DFT results

compound & space group & system & experimental value & theory & result \\
\hline
HgAs$_2$O$_6$ & P$\bar{3}$1m, No. 162 & biaxially strained by +0.75% in the (0001) plane & unstrained HgAs2O6 (PbSb2O6 type, P-31m): a = 4.84, c = 4.98 Å & PBEsol & cell length a 4.944 angstrom; cell length c 4.972 angstrom; density ρ 7.044 g/cm3; mean nearest-neighbour distance 1.917 angstrom; distance from arsenic to the closest atom in its first coordination shell 1.860 angstrom; distance from arsenic to the furthest atom in its first coordination sphere 1.860 angstrom \\
Sn$_3$GeSi$_2$N$_8$ & Pm, No. 6 & biaxially strained by -3.6% in the (001) plane & - & PBEsol & cell length a 7.696 angstrom; lattice constant b 3.077 angstrom; cell length c 8.226 angstrom; density ρ 5.602 g/cm3; mean nearest-neighbour distance 1.854 angstrom; distance from tin to the closest atom in its first coordination shell 1.970 angstrom \\
Ca$_3$La$_3$Sn$_2$ & Pmmm, No. 47 & - & - & PBEsol & cell length a 4.904 angstrom; lattice constant b 4.963 angstrom; cell length c 10.06 angstrom; density ρ 5.253 g/cm3; mean nearest-neighbour distance 3.473 angstrom \\
TaNb$_3$C$_4$ & P$\bar{6}$m2, No. 187 & - & - & PBE & cell length a 3.706 angstrom; cell length c 8.873 angstrom; density ρ 7.987 g/cm3; mean nearest-neighbour distance 2.140 angstrom; distance from tantalum to the closest atom in its first coordination shell 2.140 angstrom; distance from tantalum to the furthest atom in its first coordination sphere 2.210 angstrom \\
Na$_{14}$Ni$_2$O$_9$ & P$\bar{3}$, No. 147 & - & - & PBE+U & cell length a 6.630 angstrom; cell length c 9.426 angstrom \\
orthorhombic I₂MoP₂W & Pmc2₁ & - & - & r2SCAN+D3(BJ) & cell length a 3.434 angstrom; lattice constant b 12.69 angstrom; cell length c 6.182 angstrom; density ρ 7.341 g/cm3; mean nearest-neighbour distance 2.523 angstrom; distance from phosphorus to the closest atom in its first coordination shell 2.418 angstrom \\
TiSO$_5$ & Pnma, No. 62 & biaxially strained by -0.8% in the (100) plane & TiSO5 (Pnma): a = 10.953, b = 5.152, c = 6.426 Å (298 K, diffraction, on the paper's own axes); unstrained TiSO5 (phase not stated): density = 2.96 g/cm³ & PBE & cell length a 11.26 angstrom; lattice constant b 5.262 angstrom; cell length c 6.596 angstrom; density ρ 2.718 g/cm3; mean nearest-neighbour distance 1.566 angstrom; distance from sulfur to the closest atom in its first coordination shell 1.468 angstrom \\
stishovite (silicon(IV) oxide) & - & - & a = 4.18, c = 2.668 Å (stishovite), density = 4.29 g/cm³ (stishovite, from X-ray cell) & r2SCAN & cell length a 4.185 angstrom; cell length c 2.669 angstrom; density ρ 4.269 g/cm3; mean nearest-neighbour distance 1.760 angstrom \\
Ta$_2$VNb$_3$C$_6$ & C2/m, No. 12 & - & - & r2SCAN & cell length a 13.68 angstrom; lattice constant b 3.135 angstrom; cell length c 6.263 angstrom; density ρ 9.696 g/cm3; mean nearest-neighbour distance 2.184 angstrom; conventional unit cell angle β 103.1 deg \\
Pb$_3$Zr$_2$TiO$_9$ & Amm2, No. 38 & under 6 GPa & - & PBE & cell length a 4.043 angstrom; lattice constant b 17.31 angstrom; cell length c 5.847 angstrom; density ρ 8.082 g/cm3; mean nearest-neighbour distance 2.069 angstrom; distance from oxygen to the closest atom in its first coordination shell 1.855 angstrom \\
NaMo6Se8 & R-3 & +2.4% biaxial strain in the (0001) plane & unstrained NaMo6Se8 (R-3): a = 9.572, c = 11.716 Å (300 K, diffraction) & PBEsol & cell length a 9.702 angstrom; cell length c 11.60 angstrom; density ρ 6.485 g/cm3; mean nearest-neighbour distance 2.537 angstrom; distance from molybdenum to the closest atom in its first coordination shell 2.508 angstrom; distance from molybdenum to the furthest atom in its first coordination sphere 2.722 angstrom \\
Sc2InP3 & P-6m2 & at 5 GPa & - & r2SCAN & cell length a 3.722 angstrom; cell length c 9.505 angstrom; density ρ 4.335 g/cm3; mean nearest-neighbour distance 2.647 angstrom; avg. NN distance at the In site (6 neighbors) 2.716 angstrom \\
thortveitite-type Mn2P2O7 & C2/m & at 3 GPa & Mn2P2O7 (C2/m): a = 6.62, b = 8.578, c = 4.538 Å (powder, 296 K, X-ray diffraction, on the paper's own axes); Mn2P2O7 (C2/m) at ambient pressure: density = 3.71 g/cm³ & r2SCAN & cell length a 6.575 angstrom; lattice constant b 8.492 angstrom; cell length c 4.507 angstrom; density ρ 3.836 g/cm3; mean nearest-neighbour distance 1.629 angstrom; avg. NN distance at the Mn site (6 neighbors) 2.174 angstrom \\
sillimanite (Al$_2$SiO$_5$) & Pnma, No. 62 & under uniaxial strain of -1% in the [001] direction & Al2SiO5 (sillimanite, Pnma): a = 7.488, b = 7.681 Å (single crystal, 298 K, Pbnm setting, single-crystal X-ray diffraction, on the paper's own axes); unstrained Al2SiO5 (sillimanite, Pnma): density = 3.2 g/cm³ (approximate) & PBEsol & cell length a 7.724 angstrom; lattice constant b 5.797 angstrom; cell length c 7.443 angstrom; density ρ 3.230 g/cm3; mean nearest-neighbour distance 1.683 angstrom; distance from silicon to the closest atom in its first coordination shell 1.587 angstrom \\
HfNbN2 & P-6m2 & - & - & PBE & cell length a 3.051 angstrom; cell length c 5.557 angstrom; density ρ 11.10 g/cm3; mean nearest-neighbour distance 2.229 angstrom \\
Tl$_3$GeF$_7$ & P4/mbm, No. 127 & - & - & r2SCAN & cell length a 7.948 angstrom; cell length c 5.941 angstrom; density ρ 7.245 g/cm3; mean nearest-neighbour distance 2.178 angstrom; distance from germanium to the closest atom in its first coordination shell 1.808 angstrom; distance from germanium to the furthest atom in its first coordination sphere 1.810 angstrom \\